At the DFT-PBEsol level, Hf₆Si₂P (P6̄2m, hexagonal) shows an average volume per atom of 18.1 Å³ per atom.
At the DFT-r2SCAN level, the (100) surface of RhIr₈ (I4/mmm, tetragonal) (4.1 Å film) shows a density of states N(E) averaged over approximately E_F ± 0.2 eV of 1.752 states/eV per atom.
According to DFT-PBEsol, a (101) film of Cu₃YSr₂O₆ (about 11 Å thick (on the ordered crystal's own axes), with Ag for the outermost Cu) has an E_vac − E_F of 3.69 eV.
Experiment gives undoped ZnLi2GeSe4 (Pc) a band gap of 2.5 eV (powder, diffuse reflectance). At the DFT-HSE06 level, a Ni-on-Li substitution (site 1 of 2) in ZnLi₂GeSe₄ (Pc, monoclinic) (1 in 8) shows a calculated width of the largest electronic gap close to E_F of 1.864 eV, a calculated HOMO-LUMO energy gap ΔE_HL of 1.864 eV, a total magnetic moment per cell of 1 μ_B and a largest local magnetic moment (spin contribution) of 0.973 μ_B.
According to HISS, the (010) surface of Ni₂V₄P₃ (Amm2, orthorhombic) (10.5 Å film) has an E_vac − E_F of 4.14 eV.
At the r2SCAN+D3(BJ)-ATM level, a neutral Se-on-Pt antisite (site 1 of 5) in Pt5S4Se3Te3 (P3m1) (45-atom cell, from the pure elements) shows a formation energy E_f of 2.04 eV.
According to vdW-DF2, an Ir-on-Zn substitution in zincblende ZnS (1 in 16) has a total magnetic moment per cell of 3 μ_B and a largest local magnetic moment (spin contribution) of 1.740 μ_B.
According to DFT-r2SCAN, the (001) surface of Hf₂Y₂N₃ (C2/m, monoclinic) (5.5 Å film) has a surface formation energy of 1.87 J m-2.
According to DFT-r2SCAN, Rh₅Sr₂Ge₄ (Fmmm, orthorhombic) has a unit-cell edge length a of 5.784 Å, a b lattice parameter of 10.11 Å and a c of 14.22 Å.
At the DFT-r2SCAN level, Hf₄Si₃Ge (Pm3̄m, cubic) shows a bulk modulus B_0 of 124 GPa.
At the DFT-r2SCAN level, the (112̄0) surface of AmRbO₂F₂ (R3̄m, rhombohedral) (8.5 Å film) shows an ionisation energy of 3.91 eV.
At the MACE-MPA-0 (machine-learned potential) level, NiSrSi₂ (R3̄m, rhombohedral) shows a lowest ω_opt(Γ) (< 0 if imaginary) of 123.7 1/cm.
According to DFT-HSE06, MoNb₂HfC₄ (C2/m, monoclinic) (remark: doubtful: it includes the strain energy of another functional's geometry) has a formation enthalpy of -0.57 eV atom⁻¹.
According to r2SCAN+D3(BJ), a sheet of SnWS₄ (C2/m, monoclinic) (4 layers) has a mean nearest-neighbour (NN) spacing of 2.440 Å, a thickness d from the bottommost to the topmost atom of 21.00 Å and an avg. interlayer spacing of 5.971 Å.
At the DFT-PBEsol level, the (110) surface of HfTiCN (P4/mmm, tetragonal) (8.8 Å film) shows an E_vac − E_F of 3.18 eV.
According to r2SCAN+D3(BJ)-ATM+SOC, the (110) surface of AlCuGe (F4̄3m, cubic) (6.1 Å film) has a density of states N(E) averaged over approximately E_F ± 0.2 eV of 0.430 states/eV per atom.